Calculated properties

compound & space group & system & method & remark & result & observed \\
\hline
triclinic Al1 Cu4 In3 Se8 & P1 & Ge dopant on an In site (site 3 of 3), 1/6 substitution & hybrid DFT (HSE06) & doubtful & theoretical maximum gap around the Fermi energy 0.649 eV & CuIn0.75Al0.25Se2 (alloy, I-42d): band gap = 1.2 eV (film, optical transmission) \\
monoclinic Al1 O8 Sc1 Ta2 & P2/m & neutral O vacancy (next to 1 Al and 2 Ta), periodic cell with 24 atoms & evGW0@r²SCAN & - & theoretical maximum gap around the Fermi energy 2.051 eV; theoretical E$_{LUMO}$ − E$_{HOMO}$ 1.745 eV & - \\
tetragonal perovskite strontium hafnium oxide & - & Lu dopant on a Hf site, 1/6 substitution & HSEsol & - & theoretical maximum gap around the Fermi energy 4.975 eV; theoretical E$_{LUMO}$ − E$_{HOMO}$ 0.000 eV; net spin magnetisation per cell 1 Bohr magnetons; maximum spin magnetic moment on a single atom 0.263 Bohr magnetons & undoped SrHfO3 (cubic perovskite, Pm-3m): band gap = 6.1 eV \\
monoclinic Ag3 O8 Pd1 Sc3 & C2/m & neutral Sc vacancy (site 1 of 2), periodic cell with 30 atoms & DFT (LDA) & doubtful: the moment doesn't fit the electron count, so bands are partly filled on this k-mesh & theoretical maximum gap around the Fermi energy 0.413 eV; theoretical E$_{LUMO}$ − E$_{HOMO}$ 0.000 eV & - \\
CuAu-ordered CuInS2 & P-4m2 & Al substituting for In, 1 in 8 & B3LYP & - & theoretical maximum gap around the Fermi energy 1.599 eV; theoretical E$_{LUMO}$ − E$_{HOMO}$ 1.599 eV & undoped CuInS2 (chalcopyrite, I-42d): band gap = 1.55 eV (single crystal, optical absorption) \\
monoclinic Ba2 O9 V3 & P2$_1$ & Ge dopant on an O site (site 7 of 9), 1/18 substitution & DFT-PBEsol & - & theoretical maximum gap around the Fermi energy 1.723 eV; theoretical E$_{LUMO}$ − E$_{HOMO}$ 0.164 eV & - \\
monoclinic Cs2 Sb1 Tl1 & P2$_1$/m & - & HISS & - & theoretical maximum gap around the Fermi energy 0.886 eV; theoretical E$_{LUMO}$ − E$_{HOMO}$ 0.886 eV & - \\
SnSi11 & P31m & neutral Si vacancy (site 2 of 5), 36-atom cell & hybrid DFT (HSE06) & - & theoretical maximum gap around the Fermi energy 0.250 eV; theoretical E$_{LUMO}$ − E$_{HOMO}$ 0.000 eV & - \\
SnGe2SSe2 & P1 & neutral S-on-Se antisite (site 4 of 4), 36-atom cell & ωB97X & doubtful & theoretical maximum gap around the Fermi energy 3.922 eV; theoretical E$_{LUMO}$ − E$_{HOMO}$ 3.922 eV & - \\
thortveitite-type Sc2Ge2O7 & C2/m & S substituting for O (site 2 of 3), 1 in 21 & DFT-PBEsol & - & theoretical maximum gap around the Fermi energy 3.456 eV; theoretical E$_{LUMO}$ − E$_{HOMO}$ 3.456 eV & - \\
trigonal Be1 Cd1 S1 Se1 & P3m1 & - & r²SCAN50 & - & theoretical maximum gap around the Fermi energy 4.424 eV; theoretical E$_{LUMO}$ − E$_{HOMO}$ 4.424 eV & - \\
trigonal Cd1 Mg1 S1 Se1 & P3m1 & neutral Cd vacancy (site 1 of 3), periodic cell with 48 atoms & DFT-PBEsol & - & theoretical maximum gap around the Fermi energy 1.432 eV; theoretical E$_{LUMO}$ − E$_{HOMO}$ 0.000 eV & - \\